Computed values

[r2SCAN] orthorhombic Ge (space group Pbam, orthorhombic) (remark: without LO-TO splitting): maximum zone-center phonon frequency (no LO-TO splitting) = 305 1/cm [experimental value: Ge (Fd-3m): highest zone-centre phonon 300 cm⁻¹ (at room temperature, by Raman spectroscopy, on intrinsic Ge)]
[GFN1-xTB (tight binding)] In2PAs (space group P3m1), +2.4% biaxial strain in the (0001) plane, other dimensions held (remark: without LO-TO splitting): maximum zone-center phonon frequency (no LO-TO splitting) = 322 1/cm
[r2SCAN] trigonal Ag2 Cu2 La1 Mg1 (space group P-3m1, trigonal), at the lattice parameters of MgLaAg2Zn2 (remark: without LO-TO splitting): maximum zone-center phonon frequency (no LO-TO splitting) = 197 1/cm
[r2SCAN] BaPdZn2Ga (space group Imm2), at 2 GPa (remark: without LO-TO splitting): maximum zone-center phonon frequency (no LO-TO splitting) = 199 1/cm
[HSE06] YTi2N3 (space group I4/mmm), at 4.5 GPa (remark: without LO-TO splitting): maximum zone-center phonon frequency (no LO-TO splitting) = 623 1/cm
[r2SCAN] Rb2PdF3Cl (space group Amm2) (remark: without LO-TO splitting): maximum zone-center phonon frequency (no LO-TO splitting) = 507 1/cm
[HSE06] tetragonal Ag1 Ba2 C1 Co1 (space group P4/mmm, tetragonal), under 3 GPa (remark: without LO-TO splitting): maximum zone-center phonon frequency (no LO-TO splitting) = 652 1/cm
[HSE06] tetragonal Al2 Ba1 S4 (space group I422, tetragonal) (remark: without LO-TO splitting): maximum zone-center phonon frequency (no LO-TO splitting) = 519 1/cm
[r2SCAN] orthorhombic Hg1 Te6 Zn5 (space group C222, orthorhombic) (remark: without LO-TO splitting): maximum zone-center phonon frequency (no LO-TO splitting) = 187 1/cm
[r2SCAN] tetragonal Fe3 Mn4 Ni1 (space group P4/mmm, tetragonal) (remark: doubtful: the cells may be in different spin or electronic states, so their differences needn't come from the stated change; without LO-TO splitting): maximum zone-center phonon frequency (no LO-TO splitting) = 284 1/cm
[r2SCAN] tetragonal ordered Hf0.5Zr0.5Cu (space group P4mm, tetragonal) (remark: without LO-TO splitting): maximum zone-center phonon frequency (no LO-TO splitting) = 206 1/cm
[PBEsol] hafnon (HfSiO4), (110)-plane biaxial strain: +2% (remark: without LO-TO splitting): maximum zone-center phonon frequency (no LO-TO splitting) = 977 1/cm [experimental value: unstrained HfSiO4 (I41/amd): highest zone-centre phonon 1018 cm⁻¹ (Raman spectroscopy)]